Compound	Symmetry	System	Theory	Remark	Result	measured
tetragonal Cu₄TiTe₄	I4̄2m	(213) facet	r2SCAN+rVV10	may be polar	surface energy 0.64 J m⁻²	-
tetragonal Ni₁₅RhGe₄	P4/mmm	-	r²SCAN	-	E_f -0.17 eV atom⁻¹	-
monoclinic CaGa₂O₄	-	-	r²SCAN	-	E_f -2.46 eV atom⁻¹	-
monoclinic Gd₂Mn₂Si₂C	C2/m	-	r²SCAN	-	modulus of elasticity in shear 68 GPa; elastic modulus 165 GPa	-
monoclinic PuNi₄	C2/m	-	r²SCAN	-	net magnetization 0.73 μB per atom	-
trigonal YHf₂N₃	P3̄m1	-	isotropic Eliashberg theory in r2SCAN	-	superconducting critical temperature Tc from the isotropic Eliashberg equations 4.4 K	-
monoclinic Ga₂Te₂S	Cc	-	r2SCAN+rVV10	-	bulk modulus 30 GPa	-
triclinic SrZnCr(PO₄)₂	P1̄	-	r2SCAN+U	-	theoretical density 4.22 g cm⁻³; energy relative to competing phases 37 meV per atom	-
orthorhombic BaMg₂O₃	Cmc2₁	-	r²SCAN	-	net magnetization 0.00 μB per atom	-
CdCrO4	Cmcm	-	HSE06+D3	-	theoretical bandgap 3.68 eV	-
CaMoN3	C2/m	-	r²SCAN	-	volume per atom 14.0 Å3/atom	-
Ag4SiO4	P42/n	-	r²SCAN	-	volume per atom 14.5 Å3/atom	volume = 14.75 Å³/atom (diffraction)
rhombohedral Pd₄Ga₃Ge	R3	-	linear response in r2SCAN	-	electron-phonon coupling constant λ 0.24	-
zircon (ZrSiO₄)	-	-	r²SCAN	-	maximum over directions of the r2SCAN lattice thermal conductivity (LTC) at 300 K 24.16 W/m·K	-
hexagonal DyMn₆Sn₆	P6/mmm	-	r2SCAN+DMFT at 600 K with a fixed double counting	4f levels left out	light transmittance τv (metal film, thickness 10 nm, DMFT) 20 %; band gap in the paramagnetic state (DMFT optics) 0.0 eV; DMFT optical conductivity integrated up to 0.5 eV, normalized to the band-structure value 64 %; α_DMFT(λ = 5000 nm) 19.9 per μm; reflectance at a wavelength of 5000 nm from dynamical mean-field theory 78 %; α_sol (flat surface, DMFT) 43.7 %	-
rhombohedral MgMnTi₂O₆	R3	-	r2SCAN+U	-	E_f -3.04 eV atom⁻¹	-